Task: estimate the r²SCAN+U result for Co$_2$V$_2$O$_7$ (cobalt pyrovanadate) [P2$_1$/c].
Answer: net magnetization 0.00 μB per atom

In the lab, AlAs (F-43m) shows a volume of 22.67 Å³/atom (diffraction).
Q: What does DFT-r2SCAN give for AlAs [Pbca]?
A: The volume per atom is 23.4 Å³/atom.

Task: estimate the a hydrogen-like model (on r²SCAN+rVV10's band mass) result for Sb on Te's site in CuTe2O4I [Pca21] (remark: a hydrogen-like estimate).
Answer: depth of the impurity acceptor level above the top of the valence band 0.14 eV and deepest defect level measured from the nearest band edge 0.14 eV

Q: What does r²SCAN+rVV10 give for MnSe$_{12}$VW$_4$ [Amm2]?
A: The ρ$_{calc}$ is 8.13 g/cm3, the energy relative to competing phases is 104 meV/atom, the crystal binding energy relative to isolated atoms is 4.70 eV/atom and the density of states at the Fermi energy is 0.26 per eV per atom.

Q: What does DFT-PBEsol give for the (011) facet of GaNi$_2$Si [P2$_1$/m] (nonmagnetic calculation)?
A: The work function φ is 4.39 eV.

Task: estimate the DFT-r2SCAN result for HfNb$_5$O$_{24}$Sc$_6$ [P$\bar{1}$].
Answer: ρ$_{calc}$ 5.09 g/cm3 and energy relative to competing phases 38 meV/atom

Q: What does DFT-r2SCAN give for N$_3$NaZr$_2$ [C2/m]?
A: The volume per atom is 12.4 Å³/atom.

Q: What does DFT-r2SCAN give for MoNiPd [Pmmn]?
A: The net magnetization is 0.00 μB per atom.